Al3PAsSb in P3m1; HISS; calculated smallest direct gap: 1.734 eV
Rb2SiF2Cl4 in C2/m; AM05; calculated smallest direct gap: 4.520 eV
Pb2CdMgP4 in I-4; TPSS; calculated smallest direct gap: 0.147 eV
GeCdZn5Se7 in R3m; DFT-LDA; calculated smallest direct gap: 0.498 eV
ZrTiS3Se in Cm; optB86b-vdW; calculated smallest direct gap: 0.283 eV
Sc2Na2SeTe3 in C2; HSE06 hybrid DFT; calculated smallest direct gap: 2.916 eV
Ba2LuO3Br in P4/nmm; DD-r²SCANH; calculated smallest direct gap: 5.976 eV
wurtz-stannite CdCu2SiS4, uniaxial strain ∥ [010]: -1.5%; HSE06 hybrid DFT; calculated smallest direct gap: 2.328 eV [measured: unstrained CdCu2SiS4 (orthorhombic, Pmn21): band gap 2.45 eV]
Au3Na2KSbP in R3m, +0.8% biaxial strain parallel to (0001); SOGGA11-X; calculated smallest direct gap: 2.528 eV
Al4NP2As in Pmm2, uniaxial strain ∥ [001]: -0.5%; HISS+SOC; calculated smallest direct gap: 1.903 eV
BiSBr in P21/m, -0.8% biaxial strain parallel to (100); HSE06+D3; calculated smallest direct gap: 2.646 eV; energy relative to the unstrained cell: 0.493 meV/atom; mean in-plane stress, positive in tension: -0.301 GPa [measured: BiSBr (Pnma): smallest direct gap 2.03 eV (film, photothermal deflection spectroscopy)]
Cd3SSe2 in P3m1; HSE06 hybrid DFT; calculated smallest direct gap: 1.568 eV
AlAgS2 in Pna21; HSE06 hybrid DFT; calculated smallest direct gap: 3.266 eV [measured: AlAgS2 (I-42d): band gap 3.19 eV (single crystal, 300 K, thermoreflectance)]
Hg3Te2Cl2 in I213; AM05; calculated smallest direct gap: 2.035 eV [measured: smallest direct gap 2.82 eV (295 K, absorption edge)]
GaSbTe3 in P21/m; HSE06 hybrid DFT; calculated smallest direct gap: 0.642 eV
SnPb4Se5 in C2/m; PBE0-1/3+SOC (remark: doubtful: differences from other cells or methods may come from unequal k-meshes, smearings or other settings); calculated smallest direct gap: 0.671 eV
AlPt2Zr2Sb in I-42d, constrained to the Zr2Ni2AlSb lattice; HSE06 hybrid DFT; calculated smallest direct gap: 1.698 eV
Mg3Te2Se in Immm; vdW-DF2; calculated smallest direct gap: 0.346 eV
CuAu-ordered AlCuSe2; r2SCAN meta-GGA; calculated smallest direct gap: 1.181 eV [measured: AlCuSe2 (I-42d): band gap 2.7 eV]
BeBaAsH in P3m1; HSE06 hybrid DFT; calculated smallest direct gap: 2.807 eV; hole mass (harmonic mean over directions): 0.824 m_e
GaAl3N4 in Amm2; HSE06 hybrid DFT; calculated smallest direct gap: 4.506 eV [measured: Al0.75Ga0.25N (alloy, wurtzite, P63mc): band gap 5.25 eV (film, 300 K, deep-UV photoluminescence)]
CuAuCs4As2 in C2/m, uniaxial strain ∥ [100]: -1.5%; DFT (PBEsol); calculated smallest direct gap: 0.988 eV
tetragonal KN3, uniaxial strain ∥ [100]: -3%; DFT (PBEsol); calculated smallest direct gap: 4.141 eV
TlCs4I4Cl in I4, uniaxial strain ∥ [100]: -1.6%; DD-RSH-CAM; calculated smallest direct gap: 6.119 eV
RbK2LaBr6 in R3, -1% biaxial strain in the (0001) plane; WC; calculated smallest direct gap: 4.186 eV
Mo2WS2Se4 in Cm; r²SCAN+D3(BJ); calculated smallest direct gap: 1.413 eV
AgInSrSe3 in Cmcm, constrained to the SrYAgSe3 lattice; HSE12+SOC; calculated smallest direct gap: 0.903 eV
Zr3SSe5 in P3m1, +1% biaxial strain parallel to (0001); DSH; calculated smallest direct gap: 1.835 eV
Cu2CdSiSe4 in I-42m; HSE06 hybrid DFT; calculated smallest direct gap: 1.535 eV; hole mass (harmonic mean over directions): 0.374 m_e
AlB3P3As in Pm; MN12-SX; calculated smallest direct gap: 1.261 eV
Cd2ZnS3 in Cmc21; DFT-LDA; calculated smallest direct gap: 1.142 eV
Rb5Cs3Se4 in Pm; HSE06 hybrid DFT; calculated smallest direct gap: 2.551 eV